First-principles data

When Pt1 V2 in #69 is calculated with HISS, the theoretical band-gap energy is 0.00 eV.

When K1 Ru1 Se2 in #160 is calculated with DFT-HSE06 (remark: doubtful: the run may have ended in a false, metastable or unconverged electronic or spin state; without LO-TO splitting), the ω_max(Γ) is 256 cm^-1.

We ran HSE12 on Ge3 Sn1 in #166 (+3% uniaxial deformation along [11-20], cell otherwise fixed) and found that its theoretical band-gap energy is 0.00 eV.

When Cd1 F6 Tl2 Zn1 in #123 is calculated with DFT-PBEsol (remark: without LO-TO splitting), the ω_max(Γ) is 481 cm^-1.

When Al2 Cd1 O4 in #111 is calculated with DFT-r2SCAN, the volume per atom is 13.1 Å^3/atom.

We ran DSH on I6 Mg1 Pb2 in #162 and found that its theoretical lowest direct bandgap is 3.858 eV.

When Sr4Au4As3P in Imm2 is calculated with DFT-PBEsol, the volume per atom is 24.9 Å^3/atom.

When WC-type NbN in #187 (at 2.5 GPa) is calculated with DFT (LDA), the volume per atom is 10.3 Å^3/atom. Experimentally, NbN (P-6m2) at ambient pressure has a volume of 10.44 Å³/atom (diffraction).

We ran PET-OMAD-S (machine-learned potential) on Si5 Sn1 in #44 and found that its modulus of rigidity (Hill average) is 39.67 GPa, its Young's modulus E in the Hill approximation is 101.3 GPa, its Poisson's ratio from the Hill-averaged bulk and shear moduli is 0.278, its calculated Vickers hardness (empirical relation) is 5.990 GPa, its vL (polycrystal) is 6.290 km/s and its transverse wave speed cT in a polycrystalline solid is 3.490 km/s.

When WMnFeAl in F-43m (+2% biaxial strain in the (001) plane, other dimensions held) is calculated with SevenNet-0 (machine-learned potential) (remark: without LO-TO splitting), the ω_max(Γ) is 332 cm^-1.

When Ba4 O5 Pb1 in #79 (under biaxial strain of +1% in the (001) plane) is calculated with DFT-r2SCAN, the lattice parameter a is 8.678 Å, the lattice parameter c is 5.551 Å, the density ρ is 6.646 g cm⁻³, the nearest-neighbor distance averaged over all atoms is 2.610 Å, the shortest Pb–neighbor distance in the first coordination shell is 2.151 Å and the longest Pb–neighbour distance in the first coordination sphere is 2.151 Å.

We ran DFT-PBEsol on YAgSi in P63mc and found that its density of states within about 0.2 eV of the Fermi energy is 0.181 states/eV per atom, its modulus of rigidity (Hill average) is 56.55 GPa, its Young's modulus E in the Hill approximation is 142.2 GPa, its elastic constant C11 is 189.2 GPa, its elastic constant C12 is 80.23 GPa and its elastic constant C13 is 61.19 GPa.